Simulation summary

At the rVV10 level, SrC2 (P42/mnm) (remark: without LO-TO splitting) shows a highest zone-center phonon frequency of 1887 cm⁻¹. In the lab, SrC2 (I4/mmm) shows a highest zone-centre phonon of 1850 cm⁻¹ (powder).

According to PBEsol, MgCaSrAsSb (Cmc2_1) (remark: doubtful) has a static dielectric constant of 16.

At the r²SCAN level, IrCaRbH6 (F-43m) shows a calculated band gap of 3.5 eV.

According to r²SCAN, RuNbTa2 (Fm-3m) has a formation energy of -0.3 eV per atom.

At the r²SCAN level, CrMo2W (F-43m) (-1.5% equibiaxial strain in (001)) shows a lowest optical phonon at the zone centre (negative if imaginary) of 184.5 cm⁻¹.

According to r²SCAN, AlIn2AsSb2 (P3m1) (+1% equibiaxial strain in (0001)) has a strain normal to the (0001) plane of -0.548 %.

At the SG4 level, Ti3Pt2Ga (P4/mmm) shows a density of states within about 0.2 eV of the Fermi level of 0.968 states/eV per atom.

At the r²SCAN level, AgPtZn2 (Pmmm) (remark: without LO-TO splitting) shows a highest zone-center phonon frequency of 184 cm⁻¹.

According to r²SCAN, CsCl-type RuSi (ε_[111] = -1.2%, uniaxial) has a density of states within about 0.2 eV of the Fermi level of 0.097 states/eV per atom, an energy relative to the unstrained cell of 1.339 meV/atom and a uniaxial stress, positive in tension of -3.002 GPa.

According to optB88-vdW, ordered LaNi4Si0.5Ge0.5 (Immm) (remark: doubtful: it includes the strain energy of another functional's geometry) has a formation energy of -0.5 eV per atom.

At the HSE06 level, NiInSb (F-43m) shows a calculated band gap of 0.0 eV.

According to vdW-DF2, Ag2SO2 (Fdd2) (remark: doubtful: it relaxed to a cell whose proportions differ from the given one's by over 8%) has a density of states within about 0.4 eV of the Fermi level of 0.657 states/eV per atom.

At the r²SCAN level, Sc4P3Se (Pm-3m) shows a density of states within about 0.2 eV of the Fermi level of 0.202 states/eV per atom.

According to vdW-DF3-opt2, In4Al2NSbAs4 (Pm) (+1.5% uniaxial strain along [100]) has a volume of 25 Å³ per atom.

According to r²SCAN, NaFeS3 (R-3) (-1% biaxial strain in the (0001) plane) has a lowest optical phonon at the zone centre (negative if imaginary) of 68.24 cm⁻¹.

At the MS2 level, CrAs2 (P6_3/mmc) shows a formation energy of 0.0 eV per atom.

At the PBEsol level, Cu4ZrMg3 (Im-3m) shows a bulk modulus of 89 GPa.

According to r²SCAN, ZrTi2Sr3O9 (P-3m1) (-2.4% equibiaxial strain in (0001)) (remark: without LO-TO splitting) has a highest zone-center phonon frequency of 893 cm⁻¹.

At the HSE06 level, KNaCd2Bi2 (P4mm) (on the lattice of KNaMg2Bi2) (remark: without LO-TO splitting) shows a highest zone-center phonon frequency of 138 cm⁻¹.

At the r²SCAN level, ZnCa (Pm-3m) shows a lattice constant a of 3.653 Å, a density of 3.594 g/cm³ and a mean distance to the nearest neighbour of 3.163 Å. As measured, ZnCa (CrB type, Cmcm) has a density of 3.23 g/cm³ (X-ray density, X-ray diffraction).

According to PBEsol, AgLi2PSe2S2 (Fmm2) has a static dielectric constant of 9.

According to HSE06, GaCu2BTe3Se (P1) has a density of 5.968 g/cm³, a mean distance to the nearest neighbour of 2.304 Å, a lattice constant a of 5.761 Å, a lattice constant b of 5.807 Å, a lattice constant c of 6.863 Å and a mean distance from Se to its nearest neighbour of 2.087 Å.

According to MACE-MPA-0 (machine-learned potential), Ti2CN4 (P-3m1) has a lowest optical phonon at the zone centre (negative if imaginary) of 106.0 cm⁻¹.

According to r²SCAN, Sn2SSe (Cm) (remark: doubtful: the cell's symmetry or starting geometry may have kept it from a lower structure) has a volume of 26 Å³ per atom.